{"compound": "orthorhombic ordered Ba0.5Sr2.5SiO5", "space_group": "No. 42", "system": "under biaxial strain of -1.2% in the (001) plane", "method": "rigid-ion Morse (force field)", "mean atomic volume [A^3/atom]": 15.2}
{"compound": "hexagonal NbRu5 intermetallic", "space_group": "No. 189", "method": "PBEsol", "ρλ perpendicular to the c-axis [10⁻¹⁶ Ω m²]": 8.487, "ρ_0 × λ (∥ c) [10⁻¹⁶ Ω m²]": 5.809, "ν_H": 0.272, "longitudinal sound speed in the polycrystalline material [km s⁻¹]": 6.669, "polycrystalline shear wave velocity [km s⁻¹]": 3.734, "Debye temperature Θ_D from the average sound velocity [K]": 513.6}
{"compound": "hexagonal LiO", "system": "under biaxial strain of +2% in the (11-20) plane", "method": "PBEsol", "lowest optical phonon frequency at Γ (imaginary shown as negative) [cm-1]": 110.2, "⟨ε_∞⟩": 3.125, "mean long-wavelength refractive index": 1.768}
{"compound": "trigonal barium magnesium bismuth hydride BaMgBiH", "space_group": "No. 156", "method": "HSE06", "mean atomic volume [A^3/atom]": 26.7}
{"compound": "Lu2InSn3O6", "space_group": "C2/m", "method": "PBEsol", "density [g/cm³]": 7.818, "⟨d_NN⟩ [Å]": 2.227, "a [Å]": 5.757, "cell length b [Å]": 9.966, "c [Å]": 7.055, "lattice angle β of the conventional cell [deg]": 105.8}
{"compound": "tetragonal Al3PAs2", "space_group": "No. 119", "method": "r2SCAN", "a [Å]": 3.967, "c [Å]": 16.81, "density [g/cm³]": 3.287, "⟨d_NN⟩ [Å]": 2.419, "shortest As–X distance (X in the first shell) [Å]": 2.446, "maximum first-shell As–neighbour separation r_max [Å]": 2.447}
{"compound": "cubic LuPdCuSn intermetallic", "space_group": "No. 216", "method": "PBEsol", "remark": "without LO-TO splitting", "highest phonon wavenumber at q = 0 (without LO–TO splitting) [cm-1]": 143}
{"compound": "post-perovskite MgGeO3", "space_group": "Cmcm", "system": "+0.5% biaxial strain in the (100) plane", "method": "HSE06", "calculated bandgap [eV]": 4.66, "lab value": "unstrained MgGeO3 (Pbca): optical gap = 5.68 eV (polycrystal, 295 K, diffuse reflectance)"}
{"compound": "orthorhombic ordered Cd0.8Mg0.2Se0.8Te0.2", "space_group": "No. 44", "method": "HSE06", "calculated bandgap [eV]": 1.56}
{"compound": "CoInSi", "space_group": "P21/m", "method": "PBEsol", "lowest optical phonon frequency at Γ (imaginary shown as negative) [cm-1]": 107.8}
{"compound": "monoclinic Mg2Zn2SnPbO8", "space_group": "No. 12", "method": "r2SCAN", "mean atomic volume [A^3/atom]": 11.8}
{"compound": "zinc blende Si0.5Ge0.5", "space_group": "No. 216", "method": "LC-ωPBE", "mean atomic volume [A^3/atom]": 20.4}
{"compound": "tetragonal ordered Sc0.5Ga0.25Al0.25N", "space_group": "No. 99", "method": "PBEsol", "lowest optical phonon frequency at Γ (imaginary shown as negative) [cm-1]": 78.71}
{"compound": "cubic ScLaAgCu intermetallic", "space_group": "No. 216", "method": "LDA", "mean atomic volume [A^3/atom]": 20.9}
{"compound": "cristobalite-type PNO", "space_group": "No. 24", "system": "under biaxial strain of -2% in the (010) plane", "method": "HSEsol", "calculated direct gap E_g,dir [eV]": 7.121}
{"compound": "tetragonal PdAgZn intermetallic", "space_group": "No. 107", "method": "HSE12s", "remark": "doubtful: it relaxed to a cell whose proportions differ from the given one's by over 8%", "elastic constant C13 [GPa]": 98.50, "elastic constant C33 [GPa]": 119.1, "elastic constant C44 [GPa]": 60.18, "ν_H": 0.371, "longitudinal sound speed in the polycrystalline material [km s⁻¹]": 3.803, "polycrystalline shear wave velocity [km s⁻¹]": 1.722}
{"compound": "orthorhombic CrNi5 intermetallic", "space_group": "No. 65", "method": "PBEsol", "average DOS within approximately ±0.4 eV of the Fermi level [states/eV per atom]": 1.489, "spin polarization around the Fermi energy [%]": 20.17, "largest on-site spin moment [μB]": 1.126}
{"compound": "monoclinic lithium titanium tin nitride Li4TiSnN4", "space_group": "No. 12", "method": "PBEsol", "harmonic average of the effective mass of holes over crystal directions [m_0]": 0.557, "G_VRH [GPa]": 100.8, "Young's modulus E in the Hill approximation [GPa]": 239.2, "frequency of the highest optical mode at Γ in the computed cell [cm-1]": 635.0, "ν_H": 0.187, "longitudinal sound speed in the polycrystalline material [km s⁻¹]": 7.680}
{"compound": "L12 Pt3In", "system": "ε_[001] = +2.4%, uniaxial", "method": "PET-OMat-S (machine-learned potential)", "E_strained − E_unstrained [meV per atom]": 3.050, "axial stress under uniaxial loading (tensile positive) [GPa]": 2.607}
{"compound": "Mg4STe3", "space_group": "Cm", "system": "-1% biaxial strain in the (001) plane", "method": "PBEsol", "E_strained − E_unstrained [meV per atom]": 0.881, "average in-plane stress (σ_xx + σ_yy)/2 (tensile > 0) [GPa]": -0.469}
{"compound": "monoclinic Sr2SnO2SeS", "space_group": "No. 8", "method": "WC", "calculated bandgap [eV]": 1.93}
{"compound": "cubic HfO2", "space_group": "Fm-3m", "method": "HSE06", "remark": "without LO-TO splitting", "highest phonon wavenumber at q = 0 (without LO–TO splitting) [cm-1]": 594, "lab value": "HfO2 (P21/c): highest zone-centre phonon = 773 cm⁻¹ (Raman scattering)"}
{"compound": "tetragonal BaIr2Sn2 intermetallic", "space_group": "No. 139", "method": "r2SCAN", "E_f [eV/atom]": -0.47}
{"compound": "orthorhombic ordered Mg3Ta0.5Nb0.5N3", "space_group": "No. 38", "method": "HSE06", "remark": "doubtful: it includes the strain energy of another functional's geometry", "ΔE_mix vs. Cmcm Mg3TaN3 and Cmcm Mg3NbN3 [meV per atom]": 0.019}